At the PBEsol level, ZrSiO4 in I41/amd (at 10 GPa) (remark: without LO-TO splitting) shows an ω_max(Γ) of 1054 cm-1. In experiments on ZrSiO4 (zircon, tetragonal, I41/amd) at ambient pressure, the highest zone-centre phonon is 1008 cm⁻¹ (Raman spectroscopy).

According to PET-MAD-S 1.6 (machine-learned potential), CMoW in I-4m2 (remark: without LO-TO splitting) has an ω_max(Γ) of 714 cm-1.

According to MEAM (force field), B2 CuPd in Pm-3m (+2% uniaxial strain along [110]) (remark: without LO-TO splitting) has an ω_max(Γ) of 181 cm-1.

According to SevenNet-0 (machine-learned potential), AlMoRu2 in P4/mmm (remark: without LO-TO splitting) has an ω_max(Γ) of 283 cm-1.

At the PBEsol level, inverse perovskite CInTi3 (remark: without LO-TO splitting) shows an ω_max(Γ) of 662 cm-1.

According to PBEsol, low cristobalite (O2Si) (remark: without LO-TO splitting) has an ω_max(Γ) of 1185 cm-1. Experimentally, it has a highest zone-centre phonon of 1196 cm⁻¹ (powder, infrared spectroscopy).

According to PBEsol, Al2BP3 in P3m1 (-0.8% biaxial strain in the (0001) plane) (remark: without LO-TO splitting) has an ω_max(Γ) of 705 cm-1.

At the PBEsol level, wurtzite BP in P6_3mc (at 16 GPa) (remark: without LO-TO splitting) shows an ω_max(Γ) of 875 cm-1. In the lab, BP (zinc blende, F-43m) at ambient pressure shows a highest zone-centre phonon of 794 cm⁻¹ (300 K, Raman scattering).

According to SevenNet-0 (machine-learned potential), AgPt2Ru in P3m1 (remark: without LO-TO splitting) has an ω_max(Γ) of 204 cm-1.

At the PBEsol level, BePbSe3Sn in P3m1 (remark: without LO-TO splitting) shows an ω_max(Γ) of 452 cm-1.

At the PBEsol level, Li2CuPb in F-43m (remark: without LO-TO splitting) shows an ω_max(Γ) of 360 cm-1.

According to GFN1-xTB (tight binding), Ni3Si in Pm-3m (+1.6% uniaxial strain along [111], other dimensions held) (remark: without LO-TO splitting) has an ω_max(Γ) of 156 cm-1.

According to optB88-vdW, YMg in Pm-3m (on the lattice of YZn) (remark: without LO-TO splitting) has an ω_max(Γ) of 275 cm-1.

At the PBE level, Hf2CuAl in P4/mmm (remark: without LO-TO splitting) shows an ω_max(Γ) of 288 cm-1.

At the PBE level, antifluorite Na2O (at 7.5 GPa) (remark: without LO-TO splitting) shows an ω_max(Γ) of 345 cm-1.

According to PBEsol, AlBP2 in R3m (+1.6% uniaxial strain along [0001]) (remark: without LO-TO splitting) has an ω_max(Γ) of 689 cm-1.